hexagonal Cr2SbTe [P-6m2] (-2.4% biaxial strain in the (0001) plane) was studied in DFT-LDA, where its density of states within about 0.2 eV of the Fermi energy equals 0.581 states/eV per atom, its average band velocity magnitude at EF equals 3.469 10⁵ m/s, its spin polarization near EF equals 25.90 % and its maximum spin magnetic moment on a single atom equals 3.138 μB.

orthorhombic GaAl4Sb5 (gallium aluminum antimonide) [Imm2] was studied in PBEsol+D3, where its calculated minimum direct band gap equals 1.167 eV. Experiment gives Al0.8Ga0.2Sb (alloy, F-43m) a band gap of 1.49 eV (300 K, cast ingot, p-type 8.6e17 to 2.8e18 cm-3, optical).

Within DFT (PBEsol), beta-NbO5P [Pnma] (+2% uniaxial strain along [100]) is found to have a cell volume per atom of 14.7 Å³/atom. Experiment gives unstrained NbO5P (Pnma) a volume of 14.25 Å³/atom (diffraction).

Within DFT (PBEsol), a sheet of W2TeSe3 (remark: doubtful) is found to have a VBM depth below vacuum of 5.22 eV.

Within GW (G0W0 from PBE), trigonal Mo2S3Se [P3m1] is found to have a calculated minimum direct band gap of 1.697 eV.

MgZn4O5 [R-3m] was studied in rigid-ion Morse (force field), where its B0 equals 186 GPa.

Within DFT (PBEsol), a free-standing 2D crystal of TiS2 (titanium sulfide) (remark: doubtful) is found to have a vacuum work function of 5.77 eV.

orthorhombic AlGaInN4Sc [Imma] (-0.8% biaxial strain in the (010) plane) was studied in DFT (PBEsol), where its cell volume per atom equals 10.2 Å³/atom.

orthorhombic Hf2ZrTaSi4 (hafnium zirconium tantalum silicide) [Pmmm] (at 12 GPa) was studied in PBE+SOC, where its density of states within about 0.2 eV of the Fermi energy equals 0.493 states/eV per atom.

monoclinic intermetallic Au2Ag3In5Sn2 [Cm] (+1% biaxial strain in the (001) plane) was studied in vdW-DF-C09, where its density of states within about 0.4 eV of the Fermi energy equals 0.359 states/eV per atom.

Within WC, cubic Laves phase Al2Sc (+3% biaxial strain in the (001) plane) (remark: without LO-TO splitting) is found to have a highest Γ-point phonon frequency of 449 1/cm.

Within DFT (PBEsol), orthorhombic CaTiO3 (calcium titanium oxide) [Amm2] (remark: without LO-TO splitting) is found to have a highest Γ-point phonon frequency of 636 1/cm.

tetragonal ClITl2 [P4/mmm] was studied in MACE-MPA-0 (machine-learned potential) (remark: without LO-TO splitting), where its highest Γ-point phonon frequency equals 63 1/cm.

D019 GaTi3 (+3% shear strain between [11-20] and [0001]) was studied in PET-OMat-S (machine-learned potential), where its energy difference ΔE with respect to the unstrained lattice equals 2.656 meV atom⁻¹ and its shear component of the stress tensor equals 1.755 GPa.

tetragonal Sr2SnZrO6 (strontium tin zirconium oxide) [P4/mmm] (at 9 GPa) was studied in rigid-ion Morse (force field), where its cell volume per atom equals 13.3 Å³/atom.

Within MACE-MPA-0 (machine-learned potential), VSe [Cmcm] (remark: doubtful: it relaxed to a cell whose proportions differ from the given one's by over 8%) is found to have a cell volume per atom of 17.9 Å³/atom. In experiments on VSe (P63/mmc), the volume is 16.59 Å³/atom (diffraction).

trigonal SSeZr [P3m1] was studied in rev-vdW-DF2, where its cell volume per atom equals 24.0 Å³/atom.

cubic B4N3P [P-43m] was studied in optB88-vdW, where its formation energy equals -0.67 eV atom⁻¹.

Within DFT (r2SCAN), Sn3PbGe4Si4 [Cm] (+1% uniaxial strain along [010]) is found to have a cell volume per atom of 26.0 Å³/atom.

rock-salt SSr [Fm-3m] (at 4.5 GPa) was studied in DFT (PBE), where its cell volume per atom equals 25.7 Å³/atom. Experiment gives SSr (Fm-3m) at ambient pressure a volume of 27.27 Å³/atom (diffraction).

Within DFT (PBE), trigonal PbCdSe2 (lead cadmium selenide) [P3m1] is found to have a lowest zone-center optical phonon frequency (negative if imaginary) of 18.72 1/cm.

Within DFT (PBEsol), orthorhombic TlCu2TaS4 (thallium copper tantalum sulfide) [Ama2] (+1.2% biaxial strain in the (001) plane) is found to have a cell volume per atom of 22.9 Å³/atom. In the lab, unstrained TlCu2TaS4 (Ama2) shows a volume of 23.07 Å³/atom (diffraction).

TiAl [P-6m2] was studied in DFT-LDA, where its cell volume per atom equals 15.7 Å³/atom.

Within optB88-vdW, SnMgO2 [P4mm] is found to have a cell volume per atom of 17.7 Å³/atom.

Within SevenNet-l3i5+D3(BJ) (machine-learned potential), a free-standing 2D crystal of GaTe (gallium telluride) (+3% biaxial strain in its plane) is found to have a lowest zone-center optical phonon frequency (negative if imaginary) of 31.73 1/cm.

InAl2N3 [P3m1] was studied in DFT-LDA, where its cell volume per atom equals 11.7 Å³/atom.

Within DFT (PBE), rhombohedral HgMgSeTe [R3m] (remark: doubtful) is found to have a C44 of 10.92 GPa, a ν_VRH of 0.352, a vL (polycrystal) of 3.119 km s⁻¹, a polycrystalline shear wave velocity of 1.491 km s⁻¹ and a θD from elastic constants of 156.6 K.

cubic intermetallic TiMoCo4 [F-43m] (+1.5% uniaxial strain along [111]) was studied in DFT (PBEsol), where its length of lattice vector a equals 6.566 Å, its theoretical density equals 8.908 g cm⁻³, its average distance from each atom to its closest neighbor equals 2.440 Å, its shortest Co–neighbor distance in the first coordination shell equals 2.299 Å, its distance from cobalt to the furthest atom in its first coordination sphere equals 2.345 Å and its ⟨ε⊥⟩ equals -0.379 %.

Within rigid-ion Morse (force field), monoclinic MgZnO2 (magnesium zinc oxide) [Cm] (+0.5% biaxial strain in the (010) plane) is found to have an energy difference ΔE with respect to the unstrained lattice of 0.257 meV atom⁻¹ and an average in-plane stress (tensile positive) of 0.697 GPa.

Within MACE-MPA-0 (machine-learned potential), ScBSb2 [P3m1] (remark: doubtful: it relaxed to a cell whose proportions differ from the given one's by over 8%) is found to have a cell volume per atom of 23.5 Å³/atom.

α-HNaO [Cmcm] (+4.5% biaxial strain in the (001) plane) was studied in HSE06@PBE, where its calculated bandgap equals 4.48 eV.

orthorhombic WZrN2 (tungsten zirconium nitride) [Pmma] was studied in DFT-LDA, where its density of states within about 0.2 eV of the Fermi energy equals 0.297 states/eV per atom.